Simulation summary

At the rVV10 level, Te2O2I7Br in P1 shows a calculated minimum direct band gap of 1.420 eV.

According to GGA-PBEsol, wurtzite MgSe in P63mc (+2.25% uniaxial strain along [1-100]) has a calculated minimum direct band gap of 2.434 eV. In experiments on unstrained MgSe (zincblende, F-43m), the band gap is 4.0 eV.

At the DFT-LDA level, post-perovskite magnesium metagermanate in Cmcm, No. 63 (-1% biaxial strain in the (100) plane) shows a calculated minimum direct band gap of 2.971 eV. Experiment gives unstrained MgGeO3 (Pbca) an optical gap of 5.68 eV (polycrystal, 295 K, diffuse reflectance).

At the HLE16 level, Pb5S2Se2Te in R3m (-2% uniaxial strain along [0001]) shows a calculated minimum direct band gap of 1.399 eV.

At the HSE level, CsCaAs in P4/nmm, No. 129 shows a calculated minimum direct band gap of 2.389 eV.

According to DD-r2SCANH, NaRa2O6Br in Fm-3m, No. 225 has a calculated minimum direct band gap of 3.838 eV.

According to rVV10, GeBi2Te4 in R-3m, No. 166 (+0.75% uniaxial strain along [1-100]) has a calculated minimum direct band gap of 0.480 eV. In the lab, unstrained GeBi2Te4 (R-3m) shows a band gap of 0.23 eV.

At the SOGGA11-X level, Be3CdS3Se in R3m, No. 160 (on the lattice of Be3ZnS3Se) shows a calculated minimum direct band gap of 4.336 eV.

At the HSE level, MgCd7S8 in P3m1, No. 156 shows a calculated minimum direct band gap of 2.431 eV and an orientationally averaged effective hole mass (harmonic average) of 0.454 mₑ.

At the r2SCAN+D3(BJ) level, LaH2I in R-3m, No. 166 shows a calculated minimum direct band gap of 2.990 eV.

According to evGW0@r2SCAN, Cd3ZnSe4 in P3m1, No. 156 has a calculated minimum direct band gap of 1.688 eV.

At the r2SCAN+rVV10 level, Mg2CdO3 in P-3m1, No. 164 (at 4 GPa) shows a calculated minimum direct band gap of 2.958 eV.

According to r²SCAN, Ba2GaO3Br in P4/nmm (on the lattice of Ba2InO3Br) has a calculated minimum direct band gap of 2.072 eV.

According to HSE, Ca5Se4Te in I4/m, No. 87 (-1% biaxial strain in the (001) plane) has a calculated minimum direct band gap of 3.320 eV.

At the HISS level, Zn2Cd2Se3Te in Pm, No. 6 shows a calculated minimum direct band gap of 1.451 eV.

According to GGA-PBEsol, Rb2InScS4 in P-3m1, No. 164 has a calculated minimum direct band gap of 2.095 eV.

According to r2SCAN+D4, AgSbO3 in C2/m has a calculated minimum direct band gap of 0.619 eV. Measurements on AgSbO3 (Fd-3m) find an optical gap of 2.3 eV (at room temperature, by spectroscopic ellipsometry, on a polished pressed pellet).

At the MGGAC level, GaAl2AsP2 in Cm, No. 8 shows a calculated minimum direct band gap of 2.462 eV.

At the r²SCAN level, tetragonal barium dioxide in I4/mmm, No. 139 (+0.75% uniaxial strain along [110]) shows a calculated minimum direct band gap of 2.721 eV.

At the DD-r2SCANH level, Rb3AsSe4 in I-43m, No. 217 shows a calculated minimum direct band gap of 3.285 eV.

At the evGW0@PBEsol level, chalcopyrite ZnSiAs2 in I-42d (at 3 GPa) shows a calculated minimum direct band gap of 1.384 eV. Measurements on ZnSiAs2 (I-42d) at ambient pressure find a smallest direct gap of 2.12 eV (300 K, reflectance spectra).

According to HSE, orthorhombic cadmium orthostannate (+2.25% uniaxial strain along [001]) has a calculated minimum direct band gap of 2.094 eV.

At the HSE level, Ca3SeC3 in Cmmm, No. 65 (+1.5% uniaxial strain along [010], other dimensions held) shows a calculated minimum direct band gap of 1.071 eV, a ΔE vs. the undeformed cell of 2.463 meV/atom and a σ_uniaxial (tensile > 0) of 2.459 GPa.

At the DSH level, RbGe in P-62m shows a calculated minimum direct band gap of 2.366 eV.